Calculated properties

When orthorhombic CdAu2SiTe4 (I222) is calculated with r²SCAN+rVV10, the mean atomic volume is 29.7 Å³/atom. When triclinic P2NH3I4 (P1) is calculated with r²SCAN+D4, the mean atomic volume is 27.3 Å³/atom. When tetragonal Ru2VSb (I4/mmm) (non-spin-polarized) is calculated with r2SCAN, the mean atomic volume is 14.9 Å³/atom. We ran PBE on antiperovskite Ba3SnO (Pm-3m) and found that its mean atomic volume is 33.1 Å³/atom. In experiments on it, the volume is 32.34 Å³/atom (diffraction). We ran r²SCAN+rVV10 on orthorhombic KLiBeO2 (Pbcm) and found that its mean atomic volume is 13.0 Å³/atom. We ran PBE on rhombohedral Sr2BN2Cl (R-3m) and found that its mean atomic volume is 21.1 Å³/atom. Measurements on Sr2BN2Cl (Pnma) find a volume of 19.87 Å³/atom (diffraction). We ran r²SCAN+rVV10 on rhombohedral La3Ac3Sb2Se6 (R3) and found that its mean atomic volume is 29.6 Å³/atom. When tetragonal Pr2CuSb4 (P-4m2) is calculated with r²SCAN+rVV10, the mean atomic volume is 26.9 Å³/atom. We ran r²SCAN+rVV10 on monoclinic Mn2Sc7S10 (C2/m) and found that its mean atomic volume is 18.2 Å³/atom. When triclinic AgCrF5 (P-1) is calculated with r²SCAN+U, the mean atomic volume is 13.2 Å³/atom. We ran r2SCAN on tetragonal ZnMnN2 (I-42d) and found that its mean atomic volume is 11.2 Å³/atom. When tetragonal LiSr4CuO4(CO3)2 (I-42m) is calculated with r2SCAN, the mean atomic volume is 12.4 Å³/atom. We ran r²SCAN+rVV10 on tetragonal NaAl3Sb2Se2 (P-4m2) and found that its mean atomic volume is 28.1 Å³/atom. When hexagonal Ti2Ga (P63/mmc) is calculated with r2SCAN, the mean atomic volume is 16.4 Å³/atom. We ran PBE on Eu2MgZn (Fm-3m) and found that its mean atomic volume is 28.9 Å³/atom. When cubic MnCuZnAl (F-43m) is calculated with r2SCAN, the mean atomic volume is 13.6 Å³/atom. We ran r2SCAN on rhombohedral Sr3Cr2Re2O12 (R3m) and found that its mean atomic volume is 12.1 Å³/atom. We ran PBE on Hg2HfI6 (R-3) and found that its mean atomic volume is 51.2 Å³/atom. We ran r2SCAN on BaUF6 (C2) and found that its mean atomic volume is 14.6 Å³/atom. We ran r²SCAN+rVV10 on rhombohedral RaCd2I4F2 (R-3m) and found that its mean atomic volume is 31.7 Å³/atom. We ran PBE on monoclinic strontium metasilicate (Cm) and found that its mean atomic volume is 15.3 Å³/atom. In the lab, SrSiO3 (C2/c) shows a volume of 14.92 Å³/atom (293 K, diffraction). We ran r²SCAN+rVV10 on rhombohedral Ta3As2Te2 (R3m) and found that its mean atomic volume is 21.2 Å³/atom. We ran r2SCAN on rhombohedral Y2Rh3Ir3B (R3m) and found that its mean atomic volume is 15.2 Å³/atom. We ran HSE06 on orthorhombic strontium metaphosphate (Fdd2) and found that its mean atomic volume is 15.1 Å³/atom. In experiments on SrP2O6 (P21/c), the volume is 13.76 Å³/atom (diffraction).